Computed values

According to PET-OMat-S (machine-learned potential), Sc2Au2C (R-3m) has a C44 of 45.76 GPa, a Poisson's ratio ν_H in the Hill approximation of 0.322, an aggregate compressional wave velocity V_P of 4.057 km s⁻¹, a transverse sound velocity v_t of the polycrystalline aggregate of 2.081 km s⁻¹ and a θ_D^el of 267.6 K.

At the MACE-MPA-0 (machine-learned potential) level, MgZr2Zn (P4mm) shows a C44 of 50.99 GPa, a Poisson's ratio ν_H in the Hill approximation of 0.279, an aggregate compressional wave velocity V_P of 4.521 km s⁻¹, a transverse sound velocity v_t of the polycrystalline aggregate of 2.504 km s⁻¹ and a θ_D^el of 303.0 K.

At the PET-MAD-S 1.6 (machine-learned potential) level, Al3As2Sb (P3m1) shows a C44 of 31.72 GPa, a Poisson's ratio ν_H in the Hill approximation of 0.262, a Vickers hardness H_V from an empirical formula of 5.215 GPa, an aggregate compressional wave velocity V_P of 5.241 km s⁻¹, a transverse sound velocity v_t of the polycrystalline aggregate of 2.977 km s⁻¹ and a θ_D^el of 336.8 K.

At the PET-MAD-S 1.6 (machine-learned potential) level, V2Ru3Ir3 (P-6m2) shows a C44 of 108.4 GPa, a Poisson's ratio ν_H in the Hill approximation of 0.285, an aggregate compressional wave velocity V_P of 5.338 km s⁻¹, a transverse sound velocity v_t of the polycrystalline aggregate of 2.928 km s⁻¹ and a θ_D^el of 406.6 K.

At the PET-OMat-S (machine-learned potential) level, CuAg4In3 (P-6m2) shows a C44 of 5.34 GPa, a Poisson's ratio ν_H in the Hill approximation of 0.414, an aggregate compressional wave velocity V_P of 2.947 km s⁻¹, a transverse sound velocity v_t of the polycrystalline aggregate of 1.127 km s⁻¹ and a θ_D^el of 139.1 K.

At the PET-OMAD-S (machine-learned potential) level, TaMoRu3Ag3 (P-6m2) shows a C44 of 80.23 GPa, a Poisson's ratio ν_H in the Hill approximation of 0.344, an aggregate compressional wave velocity V_P of 5.344 km s⁻¹, a transverse sound velocity v_t of the polycrystalline aggregate of 2.606 km s⁻¹ and a θ_D^el of 353.7 K.

At the PET-OMat-S (machine-learned potential) level, IrRhPt4Al6 (I4/mmm) shows a C44 of 75.09 GPa, a Poisson's ratio ν_H in the Hill approximation of 0.349, an aggregate compressional wave velocity V_P of 4.380 km s⁻¹, a transverse sound velocity v_t of the polycrystalline aggregate of 2.107 km s⁻¹ and a θ_D^el of 289.1 K.

According to PET-OMAD-S (machine-learned potential), δ′-NbN (P63/mmc) (pressurized to 10 GPa) has a C44 of 213.9 GPa, a Poisson's ratio ν_H in the Hill approximation of 0.267, an aggregate compressional wave velocity V_P of 8.193 km s⁻¹, a transverse sound velocity v_t of the polycrystalline aggregate of 4.621 km s⁻¹ and a θ_D^el of 707.6 K. Experimentally, NbN (hexagonal epsilon-NbN, P63/mmc) at ambient pressure has a Poisson's ratio of 0.272 (ceramic, 300 K, ultrasonic interferometry), a longitudinal speed of sound of 8.77 km/s (ceramic, 300 K, ultrasonic interferometry), a transverse speed of sound of 4.91 km/s (ceramic, 300 K, ultrasonic interferometry) and a Debye temperature of 738 K (ceramic, 300 K, from elastic constants, ultrasonic interferometry).

According to PET-OMat-S (machine-learned potential), HfRh6Ga (P4/mmm) has a C44 of 126.7 GPa, a Poisson's ratio ν_H in the Hill approximation of 0.326, an aggregate compressional wave velocity V_P of 5.090 km s⁻¹, a transverse sound velocity v_t of the polycrystalline aggregate of 2.586 km s⁻¹ and a θ_D^el of 351.6 K.

At the SevenNet-l3i5 (machine-learned potential) level, PtAg3Zn4 (P4/mmm) shows a C44 of 16.44 GPa and a Poisson's ratio ν_H in the Hill approximation of 0.461.

According to PBEsol, TiCu3 (Fm-3m) has a C44 of 102.6 GPa and a Poisson's ratio ν_H in the Hill approximation of 0.372.

According to PBEsol, CoZn3Te4 (P-42m) has a C44 of 30.38 GPa, a highest Γ-point phonon frequency of the simulation cell of 225.6 cm⁻¹, a largest local spin magnetic moment μ_spin of 1.937 μ_B, a Poisson's ratio ν_H in the Hill approximation of 0.306, an aggregate compressional wave velocity V_P of 3.738 km s⁻¹ and a transverse sound velocity v_t of the polycrystalline aggregate of 1.978 km s⁻¹.

At the PET-OMat-S (machine-learned potential) level, MgLaCu2P2 (P-3m1) shows a C44 of 33.46 GPa, a Poisson's ratio ν_H in the Hill approximation of 0.299, an aggregate compressional wave velocity V_P of 5.095 km s⁻¹, a transverse sound velocity v_t of the polycrystalline aggregate of 2.728 km s⁻¹ and a θ_D^el of 349.8 K.

According to PBEsol, Au2ZnSiTe4 (I-42m) has a C44 of 26.75 GPa, a Poisson's ratio ν_H in the Hill approximation of 0.357, an aggregate compressional wave velocity V_P of 3.343 km s⁻¹, a transverse sound velocity v_t of the polycrystalline aggregate of 1.575 km s⁻¹ and a θ_D^el of 172.2 K.

At the PBEsol level, Ga2AsSb (P3m1) shows a C44 of 27.75 GPa, a Poisson's ratio ν_H in the Hill approximation of 0.259, a Vickers hardness H_V from an empirical formula of 5.045 GPa, an aggregate compressional wave velocity V_P of 4.342 km s⁻¹, a transverse sound velocity v_t of the polycrystalline aggregate of 2.475 km s⁻¹ and a θ_D^el of 277.9 K.

At the PBEsol level, AuCuGa2Te4 (I-42m) shows a C44 of 30.48 GPa, a Poisson's ratio ν_H in the Hill approximation of 0.329, an aggregate compressional wave velocity V_P of 3.522 km s⁻¹, a transverse sound velocity v_t of the polycrystalline aggregate of 1.779 km s⁻¹ and a θ_D^el of 195.2 K.

According to PET-OMat-S (machine-learned potential), Sn2SiGe3 (P3m1) has a C44 of 29.23 GPa, a Poisson's ratio ν_H in the Hill approximation of 0.238, a Vickers hardness H_V from an empirical formula of 4.820 GPa, an aggregate compressional wave velocity V_P of 4.352 km s⁻¹, a transverse sound velocity v_t of the polycrystalline aggregate of 2.551 km s⁻¹ and a θ_D^el of 279.7 K.

At the PET-OMat-S (machine-learned potential) level, YAgSeTe (R-3m) shows a C44 of 19.17 GPa, a Poisson's ratio ν_H in the Hill approximation of 0.371, an aggregate compressional wave velocity V_P of 3.389 km s⁻¹, a transverse sound velocity v_t of the polycrystalline aggregate of 1.532 km s⁻¹ and a θ_D^el of 170.3 K.

According to EAM (force field), Ta4MoPd (P4/mmm) has a C44 of 88.66 GPa, a Poisson's ratio ν_H in the Hill approximation of 0.345, an aggregate compressional wave velocity V_P of 4.402 km s⁻¹, a transverse sound velocity v_t of the polycrystalline aggregate of 2.142 km s⁻¹ and a θ_D^el of 276.3 K.

According to PET-OMat-S (machine-learned potential), NbNiCuAl (P63mc) has a C44 of 73.27 GPa, a Poisson's ratio ν_H in the Hill approximation of 0.296, an aggregate compressional wave velocity V_P of 5.997 km s⁻¹, a transverse sound velocity v_t of the polycrystalline aggregate of 3.228 km s⁻¹ and a θ_D^el of 444.4 K.

According to MACE-MPA-0 (machine-learned potential), MoNiAs (P-62m) has a C44 of 75.31 GPa, a Poisson's ratio ν_H in the Hill approximation of 0.373, an aggregate compressional wave velocity V_P of 5.924 km s⁻¹, a transverse sound velocity v_t of the polycrystalline aggregate of 2.666 km s⁻¹ and a θ_D^el of 376.8 K.

According to MACE-MPA-0 (machine-learned potential), RbAlO2 (I-42d) has a C44 of 26.89 GPa, a Poisson's ratio ν_H in the Hill approximation of 0.311, an aggregate compressional wave velocity V_P of 5.428 km s⁻¹, a transverse sound velocity v_t of the polycrystalline aggregate of 2.843 km s⁻¹ and a θ_D^el of 374.8 K.

According to PET-MAD-S 1.6 (machine-learned potential), Hf2Ti3NbN6 (P-3m1) has a C44 of 182.2 GPa, a Poisson's ratio ν_H in the Hill approximation of 0.264, an aggregate compressional wave velocity V_P of 6.911 km s⁻¹, a transverse sound velocity v_t of the polycrystalline aggregate of 3.916 km s⁻¹ and a θ_D^el of 592.8 K.

At the PET-OMat-S (machine-learned potential) level, TaRuCo (P63/mmc) shows a C44 of 75.22 GPa, a Poisson's ratio ν_H in the Hill approximation of 0.326, an aggregate compressional wave velocity V_P of 5.217 km s⁻¹, a transverse sound velocity v_t of the polycrystalline aggregate of 2.652 km s⁻¹ and a θ_D^el of 368.0 K.

According to PET-OMat-S+D3(BJ) (machine-learned potential), MgGa2SiSb4 (I-42m) has a C44 of 33.52 GPa, a Poisson's ratio ν_H in the Hill approximation of 0.276, an aggregate compressional wave velocity V_P of 4.134 km s⁻¹, a transverse sound velocity v_t of the polycrystalline aggregate of 2.299 km s⁻¹ and a θ_D^el of 247.2 K.

According to SevenNet-l3i5 (machine-learned potential), Mo3W3Pt2 (R32) has a C44 of 107.7 GPa, a Poisson's ratio ν_H in the Hill approximation of 0.385, an aggregate compressional wave velocity V_P of 4.706 km s⁻¹, a transverse sound velocity v_t of the polycrystalline aggregate of 2.036 km s⁻¹ and a θ_D^el of 272.0 K.

At the LDA level, SnPb4Se4Te (R3m) shows a C44 of 52.90 GPa and a Poisson's ratio ν_H in the Hill approximation of 0.250.

At the PET-OMAD-S (machine-learned potential) level, InGa5Sb6 (P31m) shows a C44 of 21.08 GPa, a Poisson's ratio ν_H in the Hill approximation of 0.280, a Vickers hardness H_V from an empirical formula of 3.674 GPa, an aggregate compressional wave velocity V_P of 3.769 km s⁻¹, a transverse sound velocity v_t of the polycrystalline aggregate of 2.083 km s⁻¹ and a θ_D^el of 223.7 K.

According to PBEsol, Fr2ZnF5 (P4/mmm) has a C44 of 13.86 GPa, a Poisson's ratio ν_H in the Hill approximation of 0.286, an aggregate compressional wave velocity V_P of 2.589 km s⁻¹, a transverse sound velocity v_t of the polycrystalline aggregate of 1.418 km s⁻¹ and a θ_D^el of 167.4 K.

According to SevenNet-0 (machine-learned potential), Zr3W2AlC2 (P3m1) has a C44 of 49.56 GPa, a Poisson's ratio ν_H in the Hill approximation of 0.360, an aggregate compressional wave velocity V_P of 5.129 km s⁻¹, a transverse sound velocity v_t of the polycrystalline aggregate of 2.398 km s⁻¹ and a θ_D^el of 316.4 K.

At the MACE-MPA-0 (machine-learned potential) level, Pb3Sn2Se2Te3 (R3m) shows a C44 of 21.92 GPa, a Poisson's ratio ν_H in the Hill approximation of 0.291, an aggregate compressional wave velocity V_P of 2.853 km s⁻¹, a transverse sound velocity v_t of the polycrystalline aggregate of 1.548 km s⁻¹ and a θ_D^el of 161.5 K.

According to PET-OMat-S (machine-learned potential), NaAgCaPbCl6 (R3) has a C44 of 8.83 GPa, a highest Γ-point phonon frequency of the simulation cell of 220.0 cm⁻¹, a Poisson's ratio ν_H in the Hill approximation of 0.366, an aggregate compressional wave velocity V_P of 3.246 km s⁻¹, a transverse sound velocity v_t of the polycrystalline aggregate of 1.493 km s⁻¹ and a θ_D^el of 164.6 K.